Calculated properties

Bi1 Mo2 O6 Tl1 (Pmm2) / r²SCAN+rVV10 / average volume per atom: 13.0 Å³ per atom
boron arsenide (BAs) (P63/mmc), +1.5% uniaxial strain along [11-20] / rev-vdW-DF2 / average volume per atom: 18.7 Å³ per atom [observed: unstrained BAs (F-43m): volume = 13.63 Å³/atom (diffraction)]